First-principles data

- Ga3PAs2 (space group #119): GFN1-xTB (tight binding) volume per atom 23.5 Å^3/atom
- Sn2CGe (space group P-6m2): rev-vdW-DF2 E_form 1.31 eV per atom
- ordered TiTa0.5Nb0.5W2 (space group #10), -0.75% uniaxial strain along [100]: GGA-PBEsol a-axis length 2.749 Å, cell parameter along the b axis 8.996 Å, c lattice constant 5.266 Å, density 14.29 g/cc, mean distance to the closest neighbouring atom 2.733 Å, shortest Ti–X distance (X in the first shell) 2.746 Å
- K2CaC2O6 (space group R-3m): MACE-MPA-0 (machine-learned potential) volume per atom 14.6 Å^3/atom [measured: volume 13.76 Å³/atom (diffraction)]
- HfSnW2N4O4 (space group #8): r²SCAN calculated band-gap energy 1.71 eV
- Ga2AlSb3 (space group #156): GGA-PBEsol volume per atom 28.7 Å^3/atom
- Rh2Cu (space group I4/mcm): GGA-PBE net magnetic moment μ 0.58 Bohr magnetons per atom
- Sr2NbRuO6 (space group P4/mcc): SevenNet-0 (machine-learned potential) volume per atom 13.0 Å^3/atom
- Ba3N (space group #193), -0.5% uniaxial strain along [0001]: PET-OMat-S (machine-learned potential) volume per atom 45.5 Å^3/atom
- ordered Sn0.25Ge0.75Se (space group #12): r²SCAN volume per atom 23.6 Å^3/atom
- trimagnesium diarsenide (Mg3As2) (space group #224), +0.8% biaxial strain in the (001) plane: PET-OMat-S+D3(BJ) (machine-learned potential) lowest optical phonon frequency at Γ (imaginary shown as negative) -62.08 cm⁻¹
- lithium metaniobate (LiNbO3) (space group #14), +3% uniaxial strain along [010], other dimensions held: GGA-PBEsol strain-induced change in total energy 4.738 meV/atom, uniaxial stress (tension positive) 4.713 GPa
- As2S3, sheet, +2% uniaxial strain in its plane, at right angles to a shortest lattice vector, other dimensions held: SCAN ionisation energy 6.08 eV
- MgCd3Zn4O8 (space group P3m1), +1% uniaxial strain along [0001], other dimensions held: GGA-PBE (remark: doubtful: the gap is so narrow that the bands may be crossed or inverted) calculated direct band gap 0.027 eV
- CsCl-type MgAg, at 8 GPa: SCAN volume per atom 16.1 Å^3/atom [measured: MgAg (Pm-3m) at ambient pressure: volume 17.64 Å³/atom (diffraction)]
- Na2Hf3Cl8 (space group #160), +1.5% biaxial strain in the (11-20) plane: r²SCAN perpendicular strain ε_⊥ along the (11-20) normal -0.846 %